Computed values

Crystal; Space group; System; Method; Remark; Result; experimental value
ordered InAs0.5P0.5; P4/mmm; -; PET-OMAD-S (machine-learned potential); -; "highest zone-centre vibration of the computed cell 218.6 cm⁻¹; energy of mixing from InP and InAs in the Fm-3m structure 14.43 meV/atom"; -
CuTaTiC; R3m; using the TiTaAuC cell parameters; r2SCAN; -; "mean distance to the nearest neighbour 2.323 Å; mean distance from the Cu site to its 13 nearest neighbours 3.019 Å"; -
Y2Ni2Al; Immm; -; PBEsol; -; formation energy -0.54 eV per atom; -
CaNa2GeCl6; R3; -; vdW-DF-C09; -; bulk modulus 35 GPa; -
wurtzite ZnTe; P63mc; uniaxial [11-20] strain of +0.75%; r2SCAN0; -; calculated smallest direct gap 3.197 eV; ZnTe (P63mc): band gap = 2.3 eV (nanostructure, micro-photoluminescence of single nanowires at room temperature)
BiZn3Sr3As2H3; R3; under 7.5 GPa; HSE06; -; volume 17.7 Å³ per atom; -
Hf2Ge; I4/mcm; -; r2SCAN; without LO-TO splitting; highest zone-center phonon frequency 251 cm⁻¹; -
PdMg2; I4/mmm; -; r2SCAN; -; "lowest optical phonon at the zone centre (negative if imaginary) 167.9 cm⁻¹; resistivity from phonons at 300 K (in the basal plane) 4.812 μΩ cm; resistivity from phonons at 300 K (along c) 5.473 μΩ cm; electron-phonon coupling constant λ 0.223; electrons' mean free path at 300 K 21.45 nm"; -